According to HSE06 hybrid DFT, H5 Ni1 Sr2 [Pmn2_1, orthorhombic] has a largest atomic moment of 0.80 μB, a magnetisation of 0.00 T and a lead of parallel spins over the best other order of -11 meV per magnetic atom.

According to r2SCAN+U, O6 Sb1 V2 [P4_2/mnm, tetragonal] (remark: the magnetic order is undecided) has a largest atomic moment of 1.46 μB, a magnetisation of 0.00 T and a lead of parallel spins over the best other order of -1 meV per magnetic atom.

At the r2SCAN+U level, Cu1 La2 O6 Ti1 [P4/mmm, tetragonal] shows a largest atomic moment of 0.48 μB, a magnetisation of 0.00 T and a lead of parallel spins over the best other order of -77 meV per magnetic atom.

At the HSE06+D3 level, Cu1 Fe1 Ni1 S4 Tl2 [P4_222, tetragonal] shows a largest atomic moment of 3.67 μB and a magnetisation of 0.00 T.

At the DFT (PBE) level, O3 Ti1 V1 [Pnma, orthorhombic] shows a largest atomic moment of 0.70 μB, a magnetisation of 0.00 T, a size of the spin polarisation at Fermi level of 0.0 % and a lead of parallel spins over the best other order of -7 meV per magnetic atom.

At the DFT (PBE) level, B6 Nb1 [Pm-3m, cubic] shows a largest atomic moment of 1.94 μB, a magnetisation of 0.00 T, a size of the spin polarisation at Fermi level of 0.0 % and a lead of parallel spins over the best other order of -20 meV per magnetic atom.

At the r2SCAN+U+rVV10 level, Rb2FeCl5 [Cm] shows a largest atomic moment of 3.96 μB, a magnetisation of 0.00 T and a lead of parallel spins over the best other order of -35.2 meV per magnetic atom.

At the DFT (PBE) level, Cl2 Eu2 Te1 [P-3m1, trigonal] shows a largest atomic moment of 6.84 μB, a magnetisation of 1.04 T and a lead of parallel spins over the best other order of 1 meV per magnetic atom.

At the r2SCAN+U level, FeWF6 [P-1] shows a largest atomic moment of 3.45 μB, a magnetisation of 0.21 T and a lead of parallel spins over the best other order of -25 meV per magnetic atom.

According to r2SCAN+U, Fe2 Na1 O3 [P2, monoclinic] has a largest atomic moment of 3.86 μB, a magnetisation of 0.00 T and a lead of parallel spins over the best other order of -39.3 meV per magnetic atom.

Measurements on CrI2 (Cmc21) find an ordered moment of 2.95 μB (for Cr, 8 K, time-of-flight neutron powder diffraction). According to r2SCAN+rVV10, CrI2 (chromium(II) iodide) [P-31m, trigonal] has a largest atomic moment of 3.97 μB, a magnetisation of 0.50 T, a size of the spin polarisation at Fermi level of 100 % and a lead of parallel spins over the best other order of 55 meV per magnetic atom.

At the r2SCAN meta-GGA level, Al6 Fe6 Hf1 [C2/m, monoclinic] shows a largest atomic moment of 2.48 μB, a magnetisation of 0.83 T, a size of the spin polarisation at Fermi level of 4 % and a lead of parallel spins over the best other order of 59 meV per magnetic atom.

At the r2SCAN meta-GGA level, Eu1 Hg3 [P6_3/mmc, hexagonal] shows a largest atomic moment of 6.89 μB, a magnetisation of 0.00 T, a size of the spin polarisation at Fermi level of 0.0 % and a lead of parallel spins over the best other order of -11 meV per magnetic atom.

In the lab, Ba2NiWO6 (Fm-3m) shows an ordered moment of 2.3 μB (perovskite, for Ni, neutron diffraction). According to r2SCAN+rVV10, Ba2NiWO6 [Fm-3m] has a largest atomic moment of 1.67 μB, a magnetisation of 0.00 T and a lead of parallel spins over the best other order of -22 meV per magnetic atom.

At the DFT (PBE) level, Ag2 Mn1 Se4 Sn1 [Pmn2_1, orthorhombic] shows a largest atomic moment of 4.05 μB, a magnetisation of 0.00 T and a lead of parallel spins over the best other order of -24 meV per magnetic atom.

As measured, Sr2YRuO6 (P21/c) has an ordered moment of 1.85 μB (powder, for Ru, 4.2 K, neutron diffraction). According to r2SCAN+rVV10, Sr2YRuO6 (strontium yttrium ruthenate) [P2_1/c, monoclinic] has a largest atomic moment of 1.59 μB, a magnetisation of 0.00 T and a lead of parallel spins over the best other order of -37.7 meV per magnetic atom.